Within DFT (r2SCAN), monoclinic cobalt monogermanide is found to have a density of states within about 0.2 eV of the Fermi level of 0.491 states/eV per atom. Within DFT-PBEsol, AsGa2Sb (R3m, No. 160) (remark: doubtful) is found to have a density of states within about 0.2 eV of the Fermi level of 0.029 states/eV per atom. Within DFT-PBEsol, the (11-20) surface plane of AlAsInSb (R3m, No. 160) (7.8 Å thick layer) is found to have a density of states within about 0.2 eV of the Fermi level of 0.266 states/eV per atom. Within rev-vdW-DF2, a sheet of ZrMoSe2Te2 (Pm) (1 layer) is found to have a density of states within about 0.2 eV of the Fermi level of 0.493 states/eV per atom. Au4V (I4/m, No. 87) was studied in DFT-PBEsol, where its density of states within about 0.2 eV of the Fermi level equals 0.991 states/eV per atom, its spin polarisation near the Fermi level equals 68.02 % and its largest spin moment on one atom equals 2.113 μB. When it is measured, the ordered moment is 1 μB (for V, pulsed-field magnetization). Within DFT-PBE, the (100) surface of α-ThSi2-type LaSi2 (I41/amd) (8.5 Å film) (remark: doubtful) is found to have a density of states within about 0.2 eV of the Fermi level of 0.612 states/eV per atom. Within DFT-PBEsol, the (100) surface plane of rutile iridium dioxide (6.7 Å thick layer) is found to have a density of states within about 0.2 eV of the Fermi level of 0.777 states/eV per atom. CaF2-type cobalt disilicide was studied in AM05, where its density of states within about 0.2 eV of the Fermi level equals 0.343 states/eV per atom and its mean Fermi velocity equals 7.493 10⁵ m/s. N2TiZr (Pmmn, No. 59) was studied in LDA (VWN), where its density of states within about 0.2 eV of the Fermi level equals 0.376 states/eV per atom. Within r2SCAN+D4, a 2D form of vulcanite (copper(II) telluride) (layer count 1) (remark: doubtful) is found to have a density of states within about 0.2 eV of the Fermi level of 0.311 states/eV per atom. Within DFT (r2SCAN), the (10-10) surface of RuAl2 (P-3m1) (19.8 Å film) is found to have a density of states within about 0.2 eV of the Fermi level of 0.539 states/eV per atom. The (10-10) surface plane of AuCuSn2 (P-3m1, No. 164) (14.7 Å thick layer) was studied in DFT-PBEsol (remark: doubtful), where its density of states within about 0.2 eV of the Fermi level equals 0.390 states/eV per atom. Within DFT (LDA), the (010) surface of WMo2 (Fmmm) (8.9 Å film) is found to have a density of states within about 0.2 eV of the Fermi level of 0.921 states/eV per atom. Within revPBE+SOC, the (001) surface plane of body-centered cubic tantalum metal (8.3 Å thick layer) is found to have a density of states within about 0.2 eV of the Fermi level of 0.910 states/eV per atom. The (001) surface plane of cubic scandium mononitride (17.9 Å thick layer) was studied in PW91, where its density of states within about 0.2 eV of the Fermi level equals 0.018 states/eV per atom. The (110) surface of MgIr2Si (Fm-3m) (6.3 Å film) was studied in optB88-vdW, where its density of states within about 0.2 eV of the Fermi level equals 0.533 states/eV per atom. Within DFT-PBEsol, the (100) surface plane of Si2TiZr (Pmn2_1, No. 31) (5.6 Å thick layer) is found to have a density of states within about 0.2 eV of the Fermi level of 0.531 states/eV per atom. Within r2SCAN+rVV10, fcc La (Fm-3m) is found to have a density of states within about 0.2 eV of the Fermi level of 1.812 states/eV per atom and a mean Fermi velocity of 4.142 10⁵ m/s. The (0001) surface plane of Mo2Nb2W (R-3m, No. 166) (13.8 Å thick layer) was studied in DFT-PBE, where its density of states within about 0.2 eV of the Fermi level equals 0.766 states/eV per atom. The (111) surface plane of L12 MnPt3 (Pm-3m, No. 221) (8.9 Å thick layer) was studied in DFT-PBEsol (remark: doubtful), where its density of states within about 0.2 eV of the Fermi level equals 0.977 states/eV per atom and its spin polarisation near the Fermi level equals 4.18 %. Within DFT-PBEsol, the (110) surface plane of BeCuIrLi (F-43m, No. 216) (9.8 Å thick layer) is found to have a density of states within about 0.2 eV of the Fermi level of 0.333 states/eV per atom. Within DFT-PBEsol, a (010)-oriented slab of MoTa (roughly 9 Å in thickness, a {110} face of the cubic parent, outermost tantalum substituted with niobium) is found to have a density of states within about 0.2 eV of the Fermi level of 0.848 states/eV per atom. Within vdW-DF2, a 2D form of Mo2ReS3Se3 (Cm, No. 8) (layer count 1) (remark: doubtful: the average over energy may be far from the value at the Fermi level itself, and can even change the other way) is found to have a density of states within about 0.2 eV of the Fermi level of 0.525 states/eV per atom. Within revPBE, the (100) surface plane of NiPtSi2 (Pmn2_1, No. 31) (14.0 Å thick layer) is found to have a density of states within about 0.2 eV of the Fermi level of 0.350 states/eV per atom. Ta2W2Mo (I4mm) was studied in DFT-PBE, where its density of states within about 0.2 eV of the Fermi level equals 0.514 states/eV per atom, its shear modulus (Hill average) equals 104.6 GPa, its Young's modulus (Hill average) equals 276.1 GPa, its elastic constant C11 equals 424.7 GPa, its elastic constant C12 equals 170.8 GPa and its elastic constant C13 equals 171.7 GPa. The (11-20) surface plane of AlBaGa3Sr (P3m1, No. 156) (6.6 Å thick layer) was studied in DFT (LDA), where its density of states within about 0.2 eV of the Fermi level equals 0.688 states/eV per atom. Within PW91, FeGa2Pt (P4/mmm, No. 123) (remark: doubtful) is found to have a density of states within about 0.2 eV of the Fermi level of 0.316 states/eV per atom. Within DFT (LDA), Ge2Si2TiV (C2, No. 5) is found to have a density of states within about 0.2 eV of the Fermi level of 0.357 states/eV per atom. Within DFT (r2SCAN), the (100) surface plane of Al4Ba (I4/mmm, No. 139) (13.6 Å thick layer) (remark: doubtful) is found to have a density of states within about 0.2 eV of the Fermi level of 0.345 states/eV per atom. Within rVV10, a 2D form of Br2CoCrS2 (Pmm2, No. 25) (number of layers: 2) (remark: doubtful) is found to have a density of states within about 0.2 eV of the Fermi level of 0.201 states/eV per atom and a spin polarisation near the Fermi level of 48.53 %. The (100) surface plane of PtSi2Zr (Pmn2_1, No. 31) (8.1 Å thick layer) was studied in DFT (r2SCAN), where its density of states within about 0.2 eV of the Fermi level equals 0.347 states/eV per atom. Within DFT-PBE, the (11-20) surface plane of Bh-ordered CoPt (5.4 Å thick layer) is found to have a density of states within about 0.2 eV of the Fermi level of 1.393 states/eV per atom, a spin polarisation near the Fermi level of -75.62 % and a largest spin moment on one atom of 2.065 μB.